Simulation summary

Compound & Symmetry & Case & Functional & Result & experiment \\
\hline
Ga5NiLu3 & P-62m, No. 189 & - & DFT-r2SCAN & volume per atom 17.9 A^3/atom & - \\
NiCaGe & Pnma, No. 62 & - & DFT-r2SCAN & theoretical band gap Eg 0.00 eV & - \\
half-Heusler NiZrGe & F-43m, No. 216 & temperature: 300 & DFT-r2SCAN & Γ_4ph/Γ_total of heat-carrying phonons at room temperature (r2SCAN, BTE) 5 %; mean free path above which phonons carry half of the heat at room temperature (Boltzmann transport, r²SCAN) 46.3 nm; r2SCAN gain in phonon thermal conductivity at room temperature with all elements monoisotopic 18.7 % & - \\
epsilon-FeO2H & - & - & r2SCAN+rVV10 & magnetization M 0.00 μB per atom & - \\
PbLa3O & Pm-3m, No. 221 & - & DFT-PBEsol & heat of formation -1.52 eV/atom & - \\
ScPdAl5 & P4/mmm & - & DFT-PBEsol & square-wire resistivity ρ (w = 8 nm, T = 300 K) 22.5 μΩ cm & - \\
SnCaS2 & I41/amd, No. 141 & - & DFT-HSE06 & theoretical band gap Eg 0.95 eV & - \\
AuSbTe & Pca21, No. 29 & - & r2SCAN+D4 & E_compound − E_competing phases 41 meV/atom & - \\
NbCs2OBr5 & I4mm, No. 107 & - & r2SCAN+rVV10 & heat of formation -1.81 eV/atom & - \\
RbCaBr3 & Pnma & - & r2SCAN, of the electrons alone, at long wavelengths & linear birefringence 0.007; optical index n 1.692 & - \\
MoZrC2 & P63/mmc, No. 194 & NSP calculation & DFT-r2SCAN & calculated density 7.68 g/cm3; crystal binding energy relative to isolated atoms 7.23 eV/atom; density of states at the Fermi energy 0.03 per eV per atom & - \\
RbICl2 & Pnma, No. 62 & - & r2SCAN+rVV10, averaged at 300 K & mean hole effective mass mh* 3.82 mₑ & - \\
GaTi2O & P63/mmc, No. 194 & - & r2SCAN+rVV10 & volume per atom 12.6 A^3/atom & - \\
Mg3Ti3C2O4 & P-3m1 & - & DFT-PBEsol & volume per atom 9.7 A^3/atom & - \\
ReO2F & Imma, No. 74 & - & vdW-DF-cx & calculated density 6.98 g/cm3; density of states at the Fermi energy 0.39 per eV per atom & - \\
GeH3AsO6 & P63, No. 173 & - & r2SCAN+rVV10 & magnetization M 0.00 μB per atom & - \\
AgLiBr2 & I41/amd, No. 141 & - & r2SCAN+rVV10 & volume per atom 22.3 A^3/atom & - \\
NaCaSb & P63/mmc & - & r2SCAN, of the electrons alone, at long wavelengths & linear birefringence 0.171; optical index n 2.964 & - \\
SnSe & Pmn21, No. 31 & - & DFT-HSE06 & theoretical band gap Eg 1.23 eV & SnSe (orthorhombic GeS type, Pnma): band gap 0.9 eV \\
NaAgSn2Te3 & R3m & - & r2SCAN+rVV10 & magnetization M 0.00 μB per atom & - \\
Hf2LiCsS5 & Cmcm, No. 63 & - & r2SCAN+rVV10 & low-frequency dielectric constant 18.0 & - \\
tolovkite (IrSbS) & P213 & - & r2SCAN+rVV10 & heat of formation -0.60 eV/atom & - \\
BiKTe2 & R-3m, No. 166 & - & DFT-r2SCAN & conduction-band density of states effective mass 0.281 mₑ; m*e along the lightest axis 0.13 mₑ; effective electron mass mn* in the direction of largest mass 1.56 mₑ; CB to CB+1 separation ΔE at the CBM k-point 0.80 eV; m*_DOS,h 8.651 mₑ; minimum eigenvalue of the hole effective-mass tensor 0.935 mₑ & - \\
Cu2Ba2K3 & P-6m2, No. 187 & - & DFT-PBEsol & magnetization M 0.00 μB per atom & - \\